DFT results

Experiment gives MoP2 (orthorhombic Cmc21) a band gap of 0 eV (metallic, no gap). PBEsol+DMFT gives molybdenum diphosphide (MoP2) (C2/m) a computed bandgap energy of 0.00 eV. LAK gives W3CrSi8 (C222) a near-Fermi-level density of states (DOS, window half-width ≈ 0.4 eV) of 0.265 states/eV per atom. HSE06 hybrid DFT predicts that Pd3CuIn2 (P4/mmm) has a cell volume per atom of 16.2 Å3/atom. r2SCAN meta-GGA gives Fe2RuOsSr2Si4 (C222) (remark: not the ground state) a lowest optical-branch frequency at the BZ center (negative for an imaginary mode) of 97.55 1/cm. GW (G0W0@HSE06) gives Ba2InO3Br (P4/nmm) (+1% biaxial strain in the (001) plane) a computed bandgap energy of 3.59 eV. rigid-ion Morse (force field) predicts that Zn2ZrO4 (Pbam) has a cell volume per atom of 11.7 Å3/atom. rev-vdW-DF2 gives calcium titanate-type magnesium aluminate (+2.25% uniaxial strain along [100], other dimensions held) a computed direct band gap of 5.175 eV. r2SCAN meta-GGA gives SrAlSi2 (P-3m1) a ρ(300 K) of 63.2 μΩ-cm. DFT (PBEsol) gives KAlSbH (R3m) an electron effective mass m* of 0.36 m0. DFT (PBEsol) gives Rh2Ta (Cmcm) a cell volume per atom of 14.8 Å3/atom. DFT (PBEsol) gives Li7Sb (P-6m2) (on the lattice of Mg7Sb) a near-Fermi-level density of states (DOS, window half-width ≈ 0.2 eV) of 0.300 states/eV per atom. r2SCAN meta-GGA gives ordered Mg0.2Cd0.4Hg0.4Te (R3m) (remark: without LO-TO splitting) a highest Γ-point phonon frequency of 257 1/cm. HSE06 hybrid DFT gives VTe2 (P-3m1) a near-Fermi-level density of states (DOS, window half-width ≈ 0.2 eV) of 0.389 states/eV per atom, a DOS spin polarization near EF of 36.49 % and a largest on-site spin moment of 1.940 Bohr magnetons. SevenNet-l3i5 (machine-learned potential) predicts that Au4Nb (C2/m) has a cell volume per atom of 17.9 Å3/atom. HSE06 hybrid DFT gives Zn4PbS2Se3 (R3m) (on the lattice of HgZn4S2Se3) a computed bandgap energy of 1.78 eV. PET-OMAD-S (machine-learned potential) predicts that Cu2MgSrGe2 (P-3m1) has a C44 of 36.48 GPa, an isotropic Poisson ratio (VRH) of 0.234, a polycrystalline longitudinal sound velocity of 4.634 km s⁻¹, a polycrystalline transverse sound velocity of 2.732 km s⁻¹ and an elastic-constant Debye temperature TD of 340.9 K.